Computed values

We ran PBE on Sr2SnTiO6 (P4/mmm) and found that its volume is 13 Å³/atom. When wurtzite ZnS (#186) (ε<sub>biax</sub> = -2% in the (0001) plane) is calculated with PBE, the volume is 20 Å³/atom. As measured, unstrained ZnS (P63mc) has a volume of 19.81 Å³/atom (diffraction).